First-principles data

Q: What does DFT (r2SCAN) give for nickel diphosphide (NiP$_{2}$) (space group R$\bar{3}$) (remark: without LO-TO splitting)?
A: The top optical phonon is 447 cm-1.

Task: estimate the r2SCAN+D4 result for As2S3 (space group C2).
Answer: volume 24.4 Å³/atom
Measurements on As2S3 (P21/c) find a volume of 23.14 Å³/atom (diffraction).

Q: What does hybrid DFT (HSE06) give for Cs2CdO2 (space group Ibam)?
A: The theoretical least direct gap is 2.90 eV, the density is 5.60 g/cm³ and the energy above competing phases is 15 meV/atom.

Task: estimate the a calculation of effective masses (r2SCAN on HSE06's structure, without spin-orbit coupling) result for SnHfSrRaO$_{6}$ (space group Pmmm).
Answer: hole mass in the lightest direction 1.44 mₑ, hole mass in the heaviest direction 2.72 mₑ, holes' distance to the next band at their edge 0.01 eV, electrons' least distance to the next band, among the states near their edge 1.03 eV and holes' least distance to the next band, among the states near their edge 0.00 eV

Q: What does r2SCAN+rVV10 give for GaNH$_{3}$F$_{3}$ (space group Aem2)?
A: The volume is 8.8 Å³/atom.
When it is measured, the volume is 9.14 Å³/atom (diffraction).

Q: What does DFT (r2SCAN) give for pentamolybdenum trisilicide (Mo$_{5}$Si$_{3}$) (space group P6$_{3}$/mcm)?
A: The volume is 14.4 Å³/atom.
Measurements on Mo5Si3 (I4/mcm) find a volume of 14.17 Å³/atom (diffraction).

Task: estimate the DFT (r2SCAN) result for AlBaSi (space group P6$_{3}$/mmc).
Answer: energy of formation -0.47 eV/atom

Q: What does DFT (r2SCAN) give for ordered K$_{0.5}$Na$_{0.5}$Cl (space group Imma) (remark: without LO-TO splitting)?
A: The top optical phonon is 203 cm-1.